r2SCAN+rVV10 gives chalcopyrite ZnSnP2 (110) a VBM depth below vacuum of 5.38 eV. As measured, ZnSnP2 (I-42d) has an ionisation energy of 5.2 eV.
r²SCAN predicts that ScInTe3 (010) in Cmc21 has a VBM depth below vacuum of 5.49 eV.
r²SCAN gives the (11-20) surface of MgZnO2 in P3m1 a VBM depth below vacuum of 5.83 eV.
r2SCAN+rVV10 predicts that α-ZnP2O6 (110) in C2/c has a VBM depth below vacuum of 8.15 eV.
r2SCAN+rVV10 gives In2SnTe (110) in I-42d a VBM depth below vacuum of 4.67 eV.
r2SCAN+rVV10 predicts that the (101) surface of BaCaSn in Pnma has a VBM depth below vacuum of 2.63 eV.
r2SCAN+rVV10 gives CsSb5Te8 (20-1) in C2/m a VBM depth below vacuum of 4.01 eV.
r²SCAN predicts that MgNi2O4 (001) in I41/amd has a VBM depth below vacuum of 5.41 eV.
r²SCAN predicts that the (110) surface of Ba2SnS4 in P21/c has a VBM depth below vacuum of 4.68 eV.
r²SCAN gives antifluorite Rb2Se (111) a VBM depth below vacuum of 3.15 eV.
r²SCAN predicts that BaS3 (101) in P-421m has a VBM depth below vacuum of 4.58 eV.
r²SCAN gives the (0001) face of rosiaite (PbSb2O6) a VBM depth below vacuum of 5.95 eV.
r²SCAN gives LaV3O9 (100) in C2221 a VBM depth below vacuum of 8.49 eV.
r²SCAN predicts that Gd3CuO6 (1-10) in P-1 has a VBM depth below vacuum of 5.89 eV.
r2SCAN+D4 predicts that C2Te2F6 (011) in P21/c has a VBM depth below vacuum of 6.21 eV.
r2SCAN+rVV10 gives the (0001) surface of LiNbO2 in P63/mmc a VBM depth below vacuum of 1.50 eV.
r2SCAN+rVV10 predicts that AgIn3Sb2Te2 (001) in P-4m2 has a VBM depth below vacuum of 5.39 eV.
r²SCAN gives KBiW2O8 (010) in C2/c a VBM depth below vacuum of 5.33 eV.
r²SCAN predicts that AlAsO4 (100) in I-4 has a VBM depth below vacuum of 8.75 eV.
r²SCAN gives perovskite KUO3 (100) a VBM depth below vacuum of 2.63 eV.
r²SCAN predicts that Sr2(CN2)F2 (01-11) in P-3m1 has a VBM depth below vacuum of 4.77 eV.
r²SCAN predicts that YS2 (112) in P21/c has a VBM depth below vacuum of 4.90 eV.
r²SCAN predicts that LiSi2P3 (110) in Cmc21 has a VBM depth below vacuum of 5.32 eV.
r²SCAN gives Ni5O6 (10-1) in C2/m a VBM depth below vacuum of 5.28 eV.
r²SCAN gives scheelite CaWO4 (001) a VBM depth below vacuum of 7.87 eV.
r2SCAN+rVV10 gives Sr3Ga2O6 (001) in I4/mmm a VBM depth below vacuum of 4.32 eV.
r²SCAN predicts that SrY2F8 (201) in C2/m has a VBM depth below vacuum of 8.88 eV.
r²SCAN predicts that the (110) surface of Rb2HgSnTe4 in I-42m has a VBM depth below vacuum of 3.43 eV.
r²SCAN gives GaTiTaO6 (110) in P42nm a VBM depth below vacuum of 7.94 eV.
r²SCAN gives CaZrN2 (10-14) in R-3m a VBM depth below vacuum of 3.44 eV.
r²SCAN predicts that the (010) surface of beta-Ga2Se3 in Cc has a VBM depth below vacuum of 5.67 eV.
r²SCAN predicts that CoAl2O4 spinel (100) has a VBM depth below vacuum of 4.58 eV.